{"formula": "1T-tin diselenide", "case": "at 6 GPa", "xc": "LDA", "volume [Å³ per atom]": 22, "measured": "SnSe2 (P-3m1) at ambient pressure: volume = 25.74 Å³/atom (diffraction)"}
{"formula": "Ga4AlSbAs4", "sg": "I-4m2", "xc": "r2SCAN+D3(BJ)", "volume [Å³ per atom]": 24}